Simulation summary

crystal; space group; observed; method; result
BaZnSn; P4/nmm; BaZnSn (P63/mmc): volume 31.37 Å³/atom (diffraction); DFT (r2SCAN); cell volume per atom 30.6 Å^3/atom
Sc6Ir5In; Immm; -; DFT (r2SCAN); "mean net atomic charge of Sc from Bader analysis 1.61 e; mean net atomic charge of Ir from Bader analysis -1.84 e; mean net atomic charge of In from Bader analysis -0.49 e"
K3In2RhO6; C2/m; -; DFT (r2SCAN); "average Bader volume per K atom 16.8 Å³; average Bader volume per In atom 12.3 Å³; average Bader volume per Rh atom 12.8 Å³; average Bader volume per O atom 13.0 Å³"
Sn(SH)I; C2/m; -; hybrid DFT (HSE06); "calculated direct band gap 2.13 eV; calculated fundamental gap including spin–orbit effects 1.96 eV; calculated direct gap E_g,dir with spin-orbit coupling included 2.02 eV"
CaHfBr6; P-31m; -; r2SCAN+rVV10; cell volume per atom 34.0 Å^3/atom
Cs2YUSe4; P2/m; -; r2SCAN+rVV10; "electron occupation of the 5p subshell per cesium atom 6.0; occupied Cs 5p band centre relative to the VBM -10.21 eV; electron occupation of the 4d subshell per yttrium atom 1.7; electron occupation of the 6d subshell per uranium atom 2.0; electron occupation of the 5f subshell per uranium atom 3.2; occupied U 5f band centre relative to the VBM -0.37 eV"
ThPaV2O8; I-4; -; r2SCAN+U; "DOS effective mass m_d* of the conduction band 2.9 m_0; effective density of states in the conduction band at room temperature 1.3e+20 cm⁻³; CB1–CB2 separation within the CBM spin channel 0.56 eV; ΔE from CBM to opposite-spin CBM 0.70 eV; effective mass (holes) 12 m_0; valence-band density-of-states effective mass 13 m_0"
Sn6SbSe3S2; C2/m; -; r2SCAN+rVV10; "unscreened plasma energy of the conduction electrons 3.15 eV; lowest unscreened intraband plasma energy over electric-field directions 2.63 eV; lowest bulk plasmon energy 15.60 eV; fraction of incident sunlight absorbed by an opaque specimen 42 %; light transmittance τ_v of a 10 nm layer 11 %; spectral width of the hyperbolic regime 0.00 eV"